As measured, Si3N4 (P31c) has an optical gap of 5.6 eV (powder, diffuse reflectance edge). PBEsol+D3(BJ) predicts that α-silicon nitride has a calculated maximum bandgap in the neighbourhood of the Fermi energy of 4.417 eV and a calculated electronic gap between occupied and empty levels of 4.417 eV. revPBE+D3(BJ) gives an atomically thin sheet of AsPTe3 a calculated maximum bandgap in the neighbourhood of the Fermi energy of 0.409 eV and a calculated electronic gap between occupied and empty levels of 0.409 eV. As measured, undoped InGaZnO4 (R-3m) has a band gap of 3.5 eV (single crystal). PBE0@PBE gives a neutral O vacancy (next to 1 Ga and 3 In) in IGZO (InGaZnO4) (space group R3m, No. 160) (28 atoms per supercell) a calculated maximum bandgap in the neighbourhood of the Fermi energy of 1.809 eV and a calculated electronic gap between occupied and empty levels of 1.809 eV. When GaAlO3 (alloy, R-3c) is measured, the band gap is 6.45 eV (film, XPS energy-loss onset). mBJ predicts that a Ge-on-Ga substitution in GaAlO3 (space group R32, No. 155) (dopant: Ge, 12.5%) has a calculated maximum bandgap in the neighbourhood of the Fermi energy of 4.130 eV and a calculated electronic gap between occupied and empty levels of 0.664 eV. HSE06@PBE predicts that ordered NaBr0.5Cl0.5 (space group P4/mmm, No. 123) has a calculated maximum bandgap in the neighbourhood of the Fermi energy of 5.773 eV and a calculated electronic gap between occupied and empty levels of 5.773 eV. As measured, undoped ZnSe (wurtzite, P63mc) has a band gap of 2.8 eV (300 K, direct). DFT (PBE) gives a neutral Se vacancy in wurtzite ZnSe (space group P63mc) (36-atom cell) a calculated maximum bandgap in the neighbourhood of the Fermi energy of 1.563 eV and a calculated electronic gap between occupied and empty levels of 1.563 eV. HSE06@PBE gives neutral antisite As on the Sb sublattice (site 2 of 2) in GaAl6As5Sb2 (space group Cm, No. 8) (42 atoms per supercell) a calculated maximum bandgap in the neighbourhood of the Fermi energy of 0.895 eV and a calculated electronic gap between occupied and empty levels of 0.895 eV. HSE06+D3(BJ) predicts that Cu2InAlO4 (space group P-3m1) has a calculated maximum bandgap in the neighbourhood of the Fermi energy of 2.024 eV and a calculated electronic gap between occupied and empty levels of 2.024 eV. r2SCAN meta-GGA gives a neutral Zn vacancy (site 2 of 3) in CdZn6O7 (space group C2/m, No. 12) (42 atoms per supercell) a calculated maximum bandgap in the neighbourhood of the Fermi energy of 1.139 eV and a calculated electronic gap between occupied and empty levels of 0.000 eV. HSE06 hybrid DFT predicts that ordered MgSn0.5Si0.5N2 (space group I-4, No. 82) has a calculated maximum bandgap in the neighbourhood of the Fermi energy of 3.585 eV and a calculated electronic gap between occupied and empty levels of 3.585 eV. As measured, CuInS2 (I-42d) has a band gap of 1.56 eV. rSCAN gives copper indium sulfide (CuInS2) (space group P63/mmc, No. 194) a calculated maximum bandgap in the neighbourhood of the Fermi energy of 1.282 eV and a calculated electronic gap between occupied and empty levels of 1.282 eV. HSE06@PBE gives Li6GeMoO8 (space group P2, No. 3) a calculated maximum bandgap in the neighbourhood of the Fermi energy of 4.215 eV and a calculated electronic gap between occupied and empty levels of 4.215 eV. r2SCAN meta-GGA predicts that a S-on-P substitution (site 3 of 3) in B6P5N (space group Cm, No. 8) (dopant: S, 20%) has a calculated maximum bandgap in the neighbourhood of the Fermi energy of 0.823 eV and a calculated electronic gap between occupied and empty levels of 0.000 eV. HSE03 gives a neutral Ga-on-Cu antisite in Cu2GaInO4 (space group P-3m1) (32-atom cell) a calculated maximum bandgap in the neighbourhood of the Fermi energy of 0.795 eV and a calculated electronic gap between occupied and empty levels of 0.795 eV. HSE06 hybrid DFT predicts that a Sn-on-Sb substitution in K5CuSb2 (space group R-3m, No. 166) (biaxially strained by +1.2% in the ordered crystal's own (0001) plane, 1 out of 8) (remark: doubtful) has a calculated maximum bandgap in the neighbourhood of the Fermi energy of 0.523 eV. optB88-vdW gives neutral antisite S on the Sn sublattice (site 3 of 4) in ordered SnS0.25Se1.75 (space group Pm, No. 6) (24 atoms per supercell) a calculated maximum bandgap in the neighbourhood of the Fermi energy of 0.635 eV and a calculated electronic gap between occupied and empty levels of 0.635 eV. DFT-LDA gives neutral F at an interstitial site in TiSn3O8 (space group C222, No. 21) (36 atoms per supercell) a calculated maximum bandgap in the neighbourhood of the Fermi energy of 1.500 eV and a calculated electronic gap between occupied and empty levels of 0.595 eV. HSE06@PBE gives a neutral Hg-on-Se antisite (site 2 of 4) in Hg4SnGeSe8 (space group C2) (28-atom cell) (remark: doubtful: the step to a band edge, which was taken from another method's bands, may not hold here) a calculated maximum bandgap in the neighbourhood of the Fermi energy of 0.497 eV and a calculated electronic gap between occupied and empty levels of 0.082 eV. In experiments on FeAs2 (Pnnm), the band gap is 0.2 eV (marcasite, single crystal, electrical resistivity). GW (G0W0@PBE) gives iron diarsenide (FeAs2) (space group Pnnm, No. 58) a calculated maximum bandgap in the neighbourhood of the Fermi energy of 0.409 eV and a calculated electronic gap between occupied and empty levels of 0.409 eV. As measured, Ge0.2Si0.8 (alloy, amorphous) has an optical gap of 1.62 eV (film, hydrogenated (a-Si1-xGex:H), glow discharge). r2SCAN meta-GGA gives ordered Ge0.2Si0.8 (space group Cm, No. 8) a calculated maximum bandgap in the neighbourhood of the Fermi energy of 0.856 eV and a calculated electronic gap between occupied and empty levels of 0.856 eV. PBE0@PBE predicts that InGaAl2O6 (space group R3) has a calculated maximum bandgap in the neighbourhood of the Fermi energy of 5.656 eV and a calculated electronic gap between occupied and empty levels of 5.656 eV. HSE06 hybrid DFT predicts that neutral antisite Sn on the Ge sublattice (next to 2 Si and 2 Sn) in SnSi2Ge3 (space group I-4m2, No. 119) (biaxially strained by +1% in the (001) plane, cell of 54 atoms) has a calculated maximum bandgap in the neighbourhood of the Fermi energy of 0.796 eV and a calculated electronic gap between occupied and empty levels of 0.796 eV. DFT (PBEsol) gives ordered In0.5Al1.5O3 (space group R3, No. 146) a calculated maximum bandgap in the neighbourhood of the Fermi energy of 3.424 eV and a calculated electronic gap between occupied and empty levels of 3.424 eV. r2SCAN meta-GGA predicts that ordered Sc0.5Al0.5N (space group Cm, No. 8) has a calculated maximum bandgap in the neighbourhood of the Fermi energy of 1.214 eV and a calculated electronic gap between occupied and empty levels of 1.214 eV.